Computed values

At the DFT (PBEsol) level, Co3Pd2Fe3 [P3m1] shows an E_form of 0.13 eV per atom.

According to SevenNet-l3i5 (machine-learned potential), tetragonal Be2 Cu1 Sc1 Te4 [I-42m, No. 121] has an E_form of -0.45 eV per atom.

At the r2SCAN meta-GGA level, trigonal Mg1 Ni2 Si2 Zn3 [P3m1, No. 156] shows an E_form of -0.24 eV per atom.

According to DFT (PBEsol), orthorhombic Nb1 O4 V1 [Pmc21, No. 26] has an E_form of -2.47 eV per atom.

At the MS-PBEl level, tetragonal Cr2 La3 N6 [I4/mmm, No. 139] (spins ferromagnetic) (remark: doubtful: it includes the strain energy of another functional's geometry) shows an E_form of -0.93 eV per atom.

At the DFT-LDA level, tetragonal Cl5 S1 Tl2 V1 [I4mm, No. 107] (remark: doubtful: it includes the strain energy of another functional's geometry) shows an E_form of -1.06 eV per atom.

According to r2SCAN meta-GGA, orthorhombic Co2 Ni1 Pt6 [Fmmm, No. 69] has an E_form of -0.15 eV per atom.

At the DFT (PBEsol) level, monoclinic C3H9Br2IS [C2/c, No. 15] shows an E_form of -0.28 eV per atom.

At the DFT (PBEsol) level, auricupride (AuCu3) shows an E_form of -0.04 eV per atom. As measured, AuCu3 (Pm-3m) has a formation enthalpy of -28.45 kJ/mol (quoted from Orr).

According to r2SCAN meta-GGA, orthorhombic Al6 Ir5 [Immm, No. 71] has an E_form of -0.99 eV per atom.

According to HSE06 hybrid DFT, tetragonal Au3 Ni4 [I4/mmm, No. 139] (spins ferromagnetic) (remark: doubtful: it includes the strain energy of another functional's geometry) has an E_form of -0.01 eV per atom.

At the r2SCAN meta-GGA level, HfMoNb [P4/nmm] shows an E_form of -0.05 eV per atom.